tetragonal Ba2CoAgC [P4/mmm] (at 3 gigapascals) was studied in r2SCAN meta-GGA, where its cell volume per atom equals 23.7 Å^3/atom. Cd2HgZnTe3S [Pmm2] was studied in Stillinger-Weber (force field), where its elastic Debye temperature θ_D equals 199.8 K. Within r2SCAN meta-GGA, orthorhombic Pd2Al [Cmc2_1] (keeping the Au2Al lattice) (remark: without LO-TO splitting) is found to have an ω_max(Γ) of 251 cm⁻¹. trigonal Al2NP [P3m1] (under biaxial strain of +1% in the (0001) plane) was studied in PET-OMAD-S (machine-learned potential), where its cell volume per atom equals 15.1 Å^3/atom. Within r²SCAN-L, trigonal KSrRhF6 [P312] (remark: doubtful) is found to have an electron band mass of 4.87 m0. cubic CuGaGe [F-43m] was studied in r2SCAN meta-GGA, where its N(E) within ~0.2 eV of E_F equals 0.302 states/eV per atom, its Fermi-surface average of v_F equals 11.32 10⁵ m/s, its Drude ħω_p (rms average over x, y and z) equals 8.023 eV and its direction-averaged ρλ equals 9.212 10⁻¹⁶ Ω m². monoclinic AgNCO [P2_1/m] was studied in rVV10, where its ΔH_f equals -0.33 eV atom⁻¹. In the lab, AgNCO (P21/m) shows a formation enthalpy of -88.3 kJ/mol, or -0.229 eV/atom (298.15 K). Li5CuO4 [C2/m] was studied in DFT (PBEsol) (remark: doubtful), where its ⟨ε_∞⟩ equals 4.748 and its directionally averaged long-wavelength refractive index equals 2.179. Within HSE06 hybrid DFT, tetragonal ordered SrI0.5Br1.5 [P-4m2] is found to have an electron band mass of 0.31 m0. Sc4PN3 [Pm-3m] was studied in HSE06 hybrid DFT, where its ΔH_f equals -1.61 eV atom⁻¹. trigonal BaLaCu2Zn2 [P-3m1] was studied in r²SCAN+SOC, where its N(E) within ~0.2 eV of E_F equals 0.646 states/eV per atom. Within r2SCAN meta-GGA, cubic TiRh7 [Fm-3m] (under biaxial strain of +3% in the (001) plane) is found to have a ρ_calc of 11.20 g/cm^3, a nearest-neighbor distance averaged over all atoms of 2.697 Å, a minimum first-shell distance around Rh of 2.697 Å, a largest Rh–ligand distance in the first coordination shell of 2.774 Å and a perpendicular strain ε_⊥ along the (001) normal of -2.765 %. orthorhombic VPd [Pmma] (ε_[100] = +0.75%, uniaxial) was studied in DFT (PBEsol), where its lowest optical phonon frequency at Γ (imaginary shown as negative) equals 79.14 cm⁻¹. 2H-niobium disulphide (under biaxial strain of -2.4% in the (0001) plane) was studied in BEEF-vdW (remark: without LO-TO splitting), where its ω_max(Γ) equals 408 cm⁻¹. In experiments on unstrained NbS2 (3-layer polytype, R3m), the highest zone-centre phonon is 450 cm⁻¹ (Raman spectroscopy). AgAuAl2 [P4mm] was studied in GAM (remark: doubtful: it relaxed to a cell whose proportions differ from the given one's by over 8%), where its cell volume per atom equals 16.8 Å^3/atom. monoclinic InGaAlSb3 [Cm] was studied in DFT (PBEsol), where its computed E_g equals 0.27 eV. Within DFT-LDA, orthorhombic NbMo5 [Cmmm] is found to have a N(E) within ~0.2 eV of E_F of 0.544 states/eV per atom. Within MACE-MPA-0 (machine-learned potential), cubic ZrFeCo4 [F-43m] is found to have a mixing enthalpy with respect to F-43m ZrCo5 and F-43m ZrFe5 of -39.41 meV/atom, a VRH Poisson's ratio of 0.350, an isotropic aggregate V_P of 5.833 km s⁻¹, a v_t (polycrystal) of 2.803 km s⁻¹ and an elastic Debye temperature θ_D of 399.5 K. Within r²SCAN+D3(BJ), α-PbO2-type germanium oxide is found to have a lowest optical phonon frequency at Γ (imaginary shown as negative) of 201.3 cm⁻¹, a ⟨ε_∞⟩ of 4.078 and a directionally averaged long-wavelength refractive index of 2.019. In experiments on GeO2 (P42/mnm), the electronic permittivity is 4.4 (along c). In experiments on GeO2 (amorphous), the refractive index is 1.6 (glass). 2H-molybdenum(IV) telluride [P6_3/mmc] (ε_biax = -3% in the (0001) plane, all other strains zero) was studied in DD-r²SCANH, where its computed E_g equals 1.02 eV. Experiment gives unstrained MoTe2 (2H, P63/mmc) a band gap of 1.0 eV. Within GW (G0W0 from HSE06), tetragonal lanthanum orthoniobate [I4_1/a] is found to have a computed E_g^dir of 6.527 eV. In experiments on LaNbO4 (monoclinic fergusonite, C2/c), the band gap is 4.35 eV (powder, UV-vis diffuse reflectance). Sr2TaNO3 [Cmcm] was studied in DFT (PBEsol), where its lowest optical phonon frequency at Γ (imaginary shown as negative) equals -81.36 cm⁻¹. Within DFT-LDA, tetragonal MgCd2HgTe4 [P-42m] is found to have a highest zone-center phonon frequency of the computed cell of 261.5 cm⁻¹ and a mixing enthalpy with respect to P-43m MgCd3Te4 and P-43m MgHg3Te4 of 1.706 meV/atom. orthorhombic Ba3Sr4O7 [Immm] was studied in HSE06 hybrid DFT (remark: doubtful: it includes the strain energy of another functional's geometry), where its ΔH_f equals -2.64 eV atom⁻¹.